Calculated properties

With Boltzmann equation in PET-MAD, on a structure that the potential relaxed and DFT didn't, we obtain for CaHgSi (F-43m) (temperature: 300) an off-diagonal fraction κOD/κL at 300 K (phonon Boltzmann transport, MLFF) of 8.42 %, a 4ph share of the total scattering rate of heat-carrying phonons at 300 K (phonon BTE with an ML potential) of 53.7 %, a phonon mean free path at 50% cumulative lattice thermal conductivity at 300 K (BTE, machine-learning potential) of 4.9 nm, a MLIP lattice thermal conductivity in the a direction at 300 K from the phonon BTE of 0.95 W/m-K, a κL along b at 300 K (BTE, MLIP) of 0.95 W/m-K and a c-axis phonon thermal conductivity κph at T = 300 K (Boltzmann transport equation, MLFF) of 0.95 W/m-K.
Calculations on NaGaSnP2 (P63mc) (temperature: 300) with Boltzmann equation in PET-MAD, on a structure that the potential relaxed and DFT didn't yield an off-diagonal fraction κOD/κL at 300 K (phonon Boltzmann transport, MLFF) of 1.22 %, a 4ph share of the total scattering rate of heat-carrying phonons at 300 K (phonon BTE with an ML potential) of 11.6 %, a phonon mean free path at 50% cumulative lattice thermal conductivity at 300 K (BTE, machine-learning potential) of 32.4 nm, a MLIP lattice thermal conductivity in the a direction at 300 K from the phonon BTE of 8.14 W/m-K, a κL along b at 300 K (BTE, MLIP) of 8.14 W/m-K and a c-axis phonon thermal conductivity κph at T = 300 K (Boltzmann transport equation, MLFF) of 1.58 W/m-K.
Calculations on PtSiS (Pca21) (temperature: 300) with Boltzmann equation in PET-MAD, on a structure that the potential relaxed and DFT didn't yield an off-diagonal fraction κOD/κL at 300 K (phonon Boltzmann transport, MLFF) of 0.15 %, a 4ph share of the total scattering rate of heat-carrying phonons at 300 K (phonon BTE with an ML potential) of 4.1 %, a phonon mean free path at 50% cumulative lattice thermal conductivity at 300 K (BTE, machine-learning potential) of 184.6 nm, a MLIP lattice thermal conductivity in the a direction at 300 K from the phonon BTE of 40.28 W/m-K, a κL along b at 300 K (BTE, MLIP) of 26.80 W/m-K and a c-axis phonon thermal conductivity κph at T = 300 K (Boltzmann transport equation, MLFF) of 41.66 W/m-K.
With Boltzmann equation in PET-MAD, on a structure that the potential relaxed and DFT didn't, we obtain for LiInF4 (I41/a) (temperature: 300) an off-diagonal fraction κOD/κL at 300 K (phonon Boltzmann transport, MLFF) of 17.30 %, a 4ph share of the total scattering rate of heat-carrying phonons at 300 K (phonon BTE with an ML potential) of 7.4 %, a phonon mean free path at 50% cumulative lattice thermal conductivity at 300 K (BTE, machine-learning potential) of 12.3 nm, a MLIP lattice thermal conductivity in the a direction at 300 K from the phonon BTE of 3.65 W/m-K, a κL along b at 300 K (BTE, MLIP) of 3.65 W/m-K and a c-axis phonon thermal conductivity κph at T = 300 K (Boltzmann transport equation, MLFF) of 3.70 W/m-K.
With Boltzmann equation in PET-MAD, on a structure that the potential relaxed and DFT didn't, we obtain for YIrTeO6 (P312) (temperature: 300) an off-diagonal fraction κOD/κL at 300 K (phonon Boltzmann transport, MLFF) of 1.63 %, a 4ph share of the total scattering rate of heat-carrying phonons at 300 K (phonon BTE with an ML potential) of 3.6 %, a phonon mean free path at 50% cumulative lattice thermal conductivity at 300 K (BTE, machine-learning potential) of 40.9 nm, a MLIP lattice thermal conductivity in the a direction at 300 K from the phonon BTE of 10.84 W/m-K, a κL along b at 300 K (BTE, MLIP) of 10.84 W/m-K and a c-axis phonon thermal conductivity κph at T = 300 K (Boltzmann transport equation, MLFF) of 6.93 W/m-K.
Calculations on Ge3SiO8 (Cmmm) (temperature: 300) with Boltzmann equation in PET-MAD, on a structure that the potential relaxed and DFT didn't yield an off-diagonal fraction κOD/κL at 300 K (phonon Boltzmann transport, MLFF) of 1.31 %, a 4ph share of the total scattering rate of heat-carrying phonons at 300 K (phonon BTE with an ML potential) of 2.3 %, a phonon mean free path at 50% cumulative lattice thermal conductivity at 300 K (BTE, machine-learning potential) of 67.5 nm, a MLIP lattice thermal conductivity in the a direction at 300 K from the phonon BTE of 35.22 W/m-K, a κL along b at 300 K (BTE, MLIP) of 33.04 W/m-K and a c-axis phonon thermal conductivity κph at T = 300 K (Boltzmann transport equation, MLFF) of 48.80 W/m-K.
With Boltzmann equation in PET-OMat, on a structure that the potential relaxed and DFT didn't, we obtain for GdAsO4 (I41/amd) (temperature: 300) an off-diagonal fraction κOD/κL at 300 K (phonon Boltzmann transport, MLFF) of 3.48 %, a 4ph share of the total scattering rate of heat-carrying phonons at 300 K (phonon BTE with an ML potential) of 6.2 %, a phonon mean free path at 50% cumulative lattice thermal conductivity at 300 K (BTE, machine-learning potential) of 37.4 nm, a MLIP lattice thermal conductivity in the a direction at 300 K from the phonon BTE of 6.73 W/m-K, a κL along b at 300 K (BTE, MLIP) of 6.73 W/m-K and a c-axis phonon thermal conductivity κph at T = 300 K (Boltzmann transport equation, MLFF) of 10.24 W/m-K.
Calculations on ZnBe2S3 (Imm2) (temperature: 300) with Boltzmann equation in PET-MAD, on a structure that the potential relaxed and DFT didn't yield an off-diagonal fraction κOD/κL at 300 K (phonon Boltzmann transport, MLFF) of 0.35 %, a 4ph share of the total scattering rate of heat-carrying phonons at 300 K (phonon BTE with an ML potential) of 5.5 %, a phonon mean free path at 50% cumulative lattice thermal conductivity at 300 K (BTE, machine-learning potential) of 302.6 nm, a MLIP lattice thermal conductivity in the a direction at 300 K from the phonon BTE of 26.78 W/m-K, a κL along b at 300 K (BTE, MLIP) of 35.43 W/m-K and a c-axis phonon thermal conductivity κph at T = 300 K (Boltzmann transport equation, MLFF) of 28.67 W/m-K.
Calculations on CsTlBa2V2O8 (P21) (temperature: 300) with Boltzmann equation in PET-MAD, on a structure that the potential relaxed and DFT didn't yield an off-diagonal fraction κOD/κL at 300 K (phonon Boltzmann transport, MLFF) of 55.39 %, a 4ph share of the total scattering rate of heat-carrying phonons at 300 K (phonon BTE with an ML potential) of 22.6 %, a phonon mean free path at 50% cumulative lattice thermal conductivity at 300 K (BTE, machine-learning potential) of 1.7 nm, a MLIP lattice thermal conductivity in the a direction at 300 K from the phonon BTE of 0.64 W/m-K, a κL along b at 300 K (BTE, MLIP) of 0.47 W/m-K and a c-axis phonon thermal conductivity κph at T = 300 K (Boltzmann transport equation, MLFF) of 0.55 W/m-K.
With Boltzmann equation in PET-MAD, on a structure that the potential relaxed and DFT didn't, we obtain for CsNaGa2Sb8 (Pmn21) (temperature: 300) an off-diagonal fraction κOD/κL at 300 K (phonon Boltzmann transport, MLFF) of 39.83 %, a 4ph share of the total scattering rate of heat-carrying phonons at 300 K (phonon BTE with an ML potential) of 24.8 %, a phonon mean free path at 50% cumulative lattice thermal conductivity at 300 K (BTE, machine-learning potential) of 2.8 nm, a MLIP lattice thermal conductivity in the a direction at 300 K from the phonon BTE of 0.52 W/m-K, a κL along b at 300 K (BTE, MLIP) of 0.21 W/m-K and a c-axis phonon thermal conductivity κph at T = 300 K (Boltzmann transport equation, MLFF) of 0.20 W/m-K.
Calculations on SrPt4Ge6P6 (R-3) (temperature: 300) with Boltzmann equation in PET-MAD, on a structure that the potential relaxed and DFT didn't yield an off-diagonal fraction κOD/κL at 300 K (phonon Boltzmann transport, MLFF) of 1.41 %, a 4ph share of the total scattering rate of heat-carrying phonons at 300 K (phonon BTE with an ML potential) of 4.9 %, a phonon mean free path at 50% cumulative lattice thermal conductivity at 300 K (BTE, machine-learning potential) of 140.3 nm, a MLIP lattice thermal conductivity in the a direction at 300 K from the phonon BTE of 13.70 W/m-K, a κL along b at 300 K (BTE, MLIP) of 13.70 W/m-K and a c-axis phonon thermal conductivity κph at T = 300 K (Boltzmann transport equation, MLFF) of 14.24 W/m-K.
With Boltzmann equation in PET-MAD, on a structure that the potential relaxed and DFT didn't, we obtain for LuAlB2O6 (R-3) (temperature: 300) an off-diagonal fraction κOD/κL at 300 K (phonon Boltzmann transport, MLFF) of 3.68 %, a 4ph share of the total scattering rate of heat-carrying phonons at 300 K (phonon BTE with an ML potential) of 5.1 %, a phonon mean free path at 50% cumulative lattice thermal conductivity at 300 K (BTE, machine-learning potential) of 53.0 nm, a MLIP lattice thermal conductivity in the a direction at 300 K from the phonon BTE of 11.30 W/m-K, a κL along b at 300 K (BTE, MLIP) of 11.30 W/m-K and a c-axis phonon thermal conductivity κph at T = 300 K (Boltzmann transport equation, MLFF) of 11.19 W/m-K.
Calculations on CoGaO3 (C2/m) (temperature: 300) with Boltzmann equation in PET-MAD, on a structure that the potential relaxed and DFT didn't yield an off-diagonal fraction κOD/κL at 300 K (phonon Boltzmann transport, MLFF) of 0.39 %, a 4ph share of the total scattering rate of heat-carrying phonons at 300 K (phonon BTE with an ML potential) of 4.3 %, a phonon mean free path at 50% cumulative lattice thermal conductivity at 300 K (BTE, machine-learning potential) of 109.2 nm, a MLIP lattice thermal conductivity in the a direction at 300 K from the phonon BTE of 26.27 W/m-K, a κL along b at 300 K (BTE, MLIP) of 65.76 W/m-K and a c-axis phonon thermal conductivity κph at T = 300 K (Boltzmann transport equation, MLFF) of 31.61 W/m-K.
With Boltzmann equation in PET-MAD, on a structure that the potential relaxed and DFT didn't, we obtain for Mg3Sb2 (Cmmm) (temperature: 300) an off-diagonal fraction κOD/κL at 300 K (phonon Boltzmann transport, MLFF) of 2.83 %, a 4ph share of the total scattering rate of heat-carrying phonons at 300 K (phonon BTE with an ML potential) of 7.6 %, a phonon mean free path at 50% cumulative lattice thermal conductivity at 300 K (BTE, machine-learning potential) of 64.3 nm, a MLIP lattice thermal conductivity in the a direction at 300 K from the phonon BTE of 3.02 W/m-K, a κL along b at 300 K (BTE, MLIP) of 3.09 W/m-K and a c-axis phonon thermal conductivity κph at T = 300 K (Boltzmann transport equation, MLFF) of 5.54 W/m-K. As measured, Mg3Sb2 (P-3m1) has a thermal conductivity of 1.55 W/(m K) (single crystal, in the basal plane, steady state below 300 K) and a thermal conductivity of 2.08 W/(m K) (295 K).
With Boltzmann equation in PET-MAD, on a structure that the potential relaxed and DFT didn't, we obtain for MgZn2S3 (Imm2) (temperature: 300) an off-diagonal fraction κOD/κL at 300 K (phonon Boltzmann transport, MLFF) of 0.65 %, a 4ph share of the total scattering rate of heat-carrying phonons at 300 K (phonon BTE with an ML potential) of 8.8 %, a phonon mean free path at 50% cumulative lattice thermal conductivity at 300 K (BTE, machine-learning potential) of 250.8 nm, a MLIP lattice thermal conductivity in the a direction at 300 K from the phonon BTE of 20.66 W/m-K, a κL along b at 300 K (BTE, MLIP) of 16.95 W/m-K and a c-axis phonon thermal conductivity κph at T = 300 K (Boltzmann transport equation, MLFF) of 19.75 W/m-K.
With Boltzmann equation in PET-MAD, on a structure that the potential relaxed and DFT didn't, we obtain for ZnBe4Se5 (Imm2) (temperature: 300, grain: 20) an off-diagonal fraction κOD/κL at 300 K (phonon Boltzmann transport, MLFF) of 0.52 %, a 4ph share of the total scattering rate of heat-carrying phonons at 300 K (phonon BTE with an ML potential) of 5.7 %, a phonon mean free path at 50% cumulative lattice thermal conductivity at 300 K (BTE, machine-learning potential) of 161.9 nm, a MLIP lattice thermal conductivity in the a direction at 300 K from the phonon BTE of 37.50 W/m-K, a κL along b at 300 K (BTE, MLIP) of 22.03 W/m-K and a c-axis phonon thermal conductivity κph at T = 300 K (Boltzmann transport equation, MLFF) of 28.12 W/m-K.
With Boltzmann equation in PET-MAD, on a structure that the potential relaxed and DFT didn't, we obtain for LaY4NbWMoO16 (P-1) (temperature: 300) an off-diagonal fraction κOD/κL at 300 K (phonon Boltzmann transport, MLFF) of 30.00 %, a 4ph share of the total scattering rate of heat-carrying phonons at 300 K (phonon BTE with an ML potential) of 3.0 %, a phonon mean free path at 50% cumulative lattice thermal conductivity at 300 K (BTE, machine-learning potential) of 8.7 nm, a MLIP lattice thermal conductivity in the a direction at 300 K from the phonon BTE of 1.95 W/m-K, a κL along b at 300 K (BTE, MLIP) of 1.85 W/m-K and a c-axis phonon thermal conductivity κph at T = 300 K (Boltzmann transport equation, MLFF) of 2.35 W/m-K.
With Boltzmann equation in PET-MAD, on a structure that the potential relaxed and DFT didn't, we obtain for GeP (Pnnm) (temperature: 300) an off-diagonal fraction κOD/κL at 300 K (phonon Boltzmann transport, MLFF) of 1.19 %, a 4ph share of the total scattering rate of heat-carrying phonons at 300 K (phonon BTE with an ML potential) of 7.6 %, a phonon mean free path at 50% cumulative lattice thermal conductivity at 300 K (BTE, machine-learning potential) of 40.0 nm, a MLIP lattice thermal conductivity in the a direction at 300 K from the phonon BTE of 6.61 W/m-K, a κL along b at 300 K (BTE, MLIP) of 8.18 W/m-K and a c-axis phonon thermal conductivity κph at T = 300 K (Boltzmann transport equation, MLFF) of 18.17 W/m-K.
Calculations on LaSm3O4Te2 (P4mm) (temperature: 300) with Boltzmann equation in PET-OMat, on a structure that the potential relaxed and DFT didn't yield an off-diagonal fraction κOD/κL at 300 K (phonon Boltzmann transport, MLFF) of 2.71 %, a 4ph share of the total scattering rate of heat-carrying phonons at 300 K (phonon BTE with an ML potential) of 8.7 %, a phonon mean free path at 50% cumulative lattice thermal conductivity at 300 K (BTE, machine-learning potential) of 18.0 nm, a MLIP lattice thermal conductivity in the a direction at 300 K from the phonon BTE of 9.11 W/m-K, a κL along b at 300 K (BTE, MLIP) of 9.11 W/m-K and a c-axis phonon thermal conductivity κph at T = 300 K (Boltzmann transport equation, MLFF) of 2.12 W/m-K.
With Boltzmann equation in PET-MAD, on a structure that the potential relaxed and DFT didn't, we obtain for SiAs (P63/mmc) (temperature: 300) an off-diagonal fraction κOD/κL at 300 K (phonon Boltzmann transport, MLFF) of 0.02 %, a 4ph share of the total scattering rate of heat-carrying phonons at 300 K (phonon BTE with an ML potential) of 13.2 %, a phonon mean free path at 50% cumulative lattice thermal conductivity at 300 K (BTE, machine-learning potential) of 339.1 nm, a MLIP lattice thermal conductivity in the a direction at 300 K from the phonon BTE of 135.72 W/m-K, a κL along b at 300 K (BTE, MLIP) of 135.72 W/m-K and a c-axis phonon thermal conductivity κph at T = 300 K (Boltzmann transport equation, MLFF) of 7.85 W/m-K.
With Boltzmann equation in PET-MAD, on a structure that the potential relaxed and DFT didn't, we obtain for Sr2Al2TiGeO6(BO3)2 (P-3) (temperature: 300) an off-diagonal fraction κOD/κL at 300 K (phonon Boltzmann transport, MLFF) of 11.10 %, a 4ph share of the total scattering rate of heat-carrying phonons at 300 K (phonon BTE with an ML potential) of 9.1 %, a phonon mean free path at 50% cumulative lattice thermal conductivity at 300 K (BTE, machine-learning potential) of 9.9 nm, a MLIP lattice thermal conductivity in the a direction at 300 K from the phonon BTE of 5.58 W/m-K, a κL along b at 300 K (BTE, MLIP) of 5.58 W/m-K and a c-axis phonon thermal conductivity κph at T = 300 K (Boltzmann transport equation, MLFF) of 1.80 W/m-K.
Calculations on NaLiCuAsSe2S2 (C2) (temperature: 300) with Boltzmann equation in PET-MAD, on a structure that the potential relaxed and DFT didn't yield an off-diagonal fraction κOD/κL at 300 K (phonon Boltzmann transport, MLFF) of 11.59 %, a 4ph share of the total scattering rate of heat-carrying phonons at 300 K (phonon BTE with an ML potential) of 17.4 %, a phonon mean free path at 50% cumulative lattice thermal conductivity at 300 K (BTE, machine-learning potential) of 25.4 nm, a MLIP lattice thermal conductivity in the a direction at 300 K from the phonon BTE of 1.70 W/m-K, a κL along b at 300 K (BTE, MLIP) of 1.20 W/m-K and a c-axis phonon thermal conductivity κph at T = 300 K (Boltzmann transport equation, MLFF) of 1.62 W/m-K.
Calculations on Bi2Nb3Te5 (I-43m) (temperature: 300) with Boltzmann equation in PET-MAD, on a structure that the potential relaxed and DFT didn't yield an off-diagonal fraction κOD/κL at 300 K (phonon Boltzmann transport, MLFF) of 2.74 %, a 4ph share of the total scattering rate of heat-carrying phonons at 300 K (phonon BTE with an ML potential) of 1.9 %, a phonon mean free path at 50% cumulative lattice thermal conductivity at 300 K (BTE, machine-learning potential) of 82.9 nm, a MLIP lattice thermal conductivity in the a direction at 300 K from the phonon BTE of 5.81 W/m-K, a κL along b at 300 K (BTE, MLIP) of 5.81 W/m-K and a c-axis phonon thermal conductivity κph at T = 300 K (Boltzmann transport equation, MLFF) of 5.81 W/m-K.
With Boltzmann equation in PET-MAD, on a structure that the potential relaxed and DFT didn't, we obtain for TlAu3S2 (Ima2) (temperature: 300) an off-diagonal fraction κOD/κL at 300 K (phonon Boltzmann transport, MLFF) of 31.00 %, a 4ph share of the total scattering rate of heat-carrying phonons at 300 K (phonon BTE with an ML potential) of 18.0 %, a phonon mean free path at 50% cumulative lattice thermal conductivity at 300 K (BTE, machine-learning potential) of 6.1 nm, a MLIP lattice thermal conductivity in the a direction at 300 K from the phonon BTE of 0.63 W/m-K, a κL along b at 300 K (BTE, MLIP) of 0.32 W/m-K and a c-axis phonon thermal conductivity κph at T = 300 K (Boltzmann transport equation, MLFF) of 0.40 W/m-K.
With Boltzmann equation in PET-MAD, on a structure that the potential relaxed and DFT didn't, we obtain for Ba5Sn2Te2O15 (P-3m1) (temperature: 300) an off-diagonal fraction κOD/κL at 300 K (phonon Boltzmann transport, MLFF) of 13.16 %, a 4ph share of the total scattering rate of heat-carrying phonons at 300 K (phonon BTE with an ML potential) of 7.1 %, a phonon mean free path at 50% cumulative lattice thermal conductivity at 300 K (BTE, machine-learning potential) of 21.1 nm, a MLIP lattice thermal conductivity in the a direction at 300 K from the phonon BTE of 3.38 W/m-K, a κL along b at 300 K (BTE, MLIP) of 3.38 W/m-K and a c-axis phonon thermal conductivity κph at T = 300 K (Boltzmann transport equation, MLFF) of 1.81 W/m-K.
With Boltzmann equation in PET-MAD, on a structure that the potential relaxed and DFT didn't, we obtain for YPO4 (I41/amd) (temperature: 300) an off-diagonal fraction κOD/κL at 300 K (phonon Boltzmann transport, MLFF) of 2.31 %, a 4ph share of the total scattering rate of heat-carrying phonons at 300 K (phonon BTE with an ML potential) of 6.3 %, a phonon mean free path at 50% cumulative lattice thermal conductivity at 300 K (BTE, machine-learning potential) of 41.9 nm, a MLIP lattice thermal conductivity in the a direction at 300 K from the phonon BTE of 12.75 W/m-K, a κL along b at 300 K (BTE, MLIP) of 12.75 W/m-K and a c-axis phonon thermal conductivity κph at T = 300 K (Boltzmann transport equation, MLFF) of 24.11 W/m-K. Measurements on it find a thermal conductivity of 12.02 W/(m K) (polycrystal, 98% dense, 293 K, from thermal diffusivity and specific heat).
Calculations on Be4PoTe3 (P-43m) (temperature: 300) with Boltzmann equation in PET-MAD, on a structure that the potential relaxed and DFT didn't yield an off-diagonal fraction κOD/κL at 300 K (phonon Boltzmann transport, MLFF) of 0.68 %, a 4ph share of the total scattering rate of heat-carrying phonons at 300 K (phonon BTE with an ML potential) of 12.6 %, a phonon mean free path at 50% cumulative lattice thermal conductivity at 300 K (BTE, machine-learning potential) of 175.6 nm, a MLIP lattice thermal conductivity in the a direction at 300 K from the phonon BTE of 39.90 W/m-K, a κL along b at 300 K (BTE, MLIP) of 39.90 W/m-K and a c-axis phonon thermal conductivity κph at T = 300 K (Boltzmann transport equation, MLFF) of 39.90 W/m-K.
Calculations on TlCuCd2Sb2S6 (I-42m) (temperature: 300) with Boltzmann equation in PET-MAD, on a structure that the potential relaxed and DFT didn't yield an off-diagonal fraction κOD/κL at 300 K (phonon Boltzmann transport, MLFF) of 39.20 %, a 4ph share of the total scattering rate of heat-carrying phonons at 300 K (phonon BTE with an ML potential) of 17.4 %, a phonon mean free path at 50% cumulative lattice thermal conductivity at 300 K (BTE, machine-learning potential) of 3.5 nm, a MLIP lattice thermal conductivity in the a direction at 300 K from the phonon BTE of 0.45 W/m-K, a κL along b at 300 K (BTE, MLIP) of 0.45 W/m-K and a c-axis phonon thermal conductivity κph at T = 300 K (Boltzmann transport equation, MLFF) of 0.41 W/m-K.
With Boltzmann equation in PET-MAD, on a structure that the potential relaxed and DFT didn't, we obtain for CsBaAsSe4 (Pnma) (temperature: 300) an off-diagonal fraction κOD/κL at 300 K (phonon Boltzmann transport, MLFF) of 36.25 %, a 4ph share of the total scattering rate of heat-carrying phonons at 300 K (phonon BTE with an ML potential) of 17.3 %, a phonon mean free path at 50% cumulative lattice thermal conductivity at 300 K (BTE, machine-learning potential) of 4.3 nm, a MLIP lattice thermal conductivity in the a direction at 300 K from the phonon BTE of 0.26 W/m-K, a κL along b at 300 K (BTE, MLIP) of 0.51 W/m-K and a c-axis phonon thermal conductivity κph at T = 300 K (Boltzmann transport equation, MLFF) of 0.25 W/m-K.
Calculations on CdSiSb2 (I-42d) (temperature: 300) with Boltzmann equation in PET-MAD, on a structure that the potential relaxed and DFT didn't yield an off-diagonal fraction κOD/κL at 300 K (phonon Boltzmann transport, MLFF) of 1.00 %, a 4ph share of the total scattering rate of heat-carrying phonons at 300 K (phonon BTE with an ML potential) of 16.0 %, a phonon mean free path at 50% cumulative lattice thermal conductivity at 300 K (BTE, machine-learning potential) of 211.8 nm, a MLIP lattice thermal conductivity in the a direction at 300 K from the phonon BTE of 8.07 W/m-K, a κL along b at 300 K (BTE, MLIP) of 8.07 W/m-K and a c-axis phonon thermal conductivity κph at T = 300 K (Boltzmann transport equation, MLFF) of 7.48 W/m-K.
With Boltzmann equation in PET-MAD, on a structure that the potential relaxed and DFT didn't, we obtain for CaMg2BiN (P4/mmm) (temperature: 300, grain: 50) an off-diagonal fraction κOD/κL at 300 K (phonon Boltzmann transport, MLFF) of 3.29 %, a 4ph share of the total scattering rate of heat-carrying phonons at 300 K (phonon BTE with an ML potential) of 10.4 %, a phonon mean free path at 50% cumulative lattice thermal conductivity at 300 K (BTE, machine-learning potential) of 14.4 nm, a MLIP lattice thermal conductivity in the a direction at 300 K from the phonon BTE of 5.81 W/m-K, a κL along b at 300 K (BTE, MLIP) of 5.81 W/m-K and a c-axis phonon thermal conductivity κph at T = 300 K (Boltzmann transport equation, MLFF) of 4.36 W/m-K.
Calculations on Mg3BiSb5 (I212121) (temperature: 300) with Boltzmann equation in PET-MAD, on a structure that the potential relaxed and DFT didn't yield an off-diagonal fraction κOD/κL at 300 K (phonon Boltzmann transport, MLFF) of 3.33 %, a 4ph share of the total scattering rate of heat-carrying phonons at 300 K (phonon BTE with an ML potential) of 9.8 %, a phonon mean free path at 50% cumulative lattice thermal conductivity at 300 K (BTE, machine-learning potential) of 62.4 nm, a MLIP lattice thermal conductivity in the a direction at 300 K from the phonon BTE of 2.07 W/m-K, a κL along b at 300 K (BTE, MLIP) of 2.15 W/m-K and a c-axis phonon thermal conductivity κph at T = 300 K (Boltzmann transport equation, MLFF) of 2.27 W/m-K.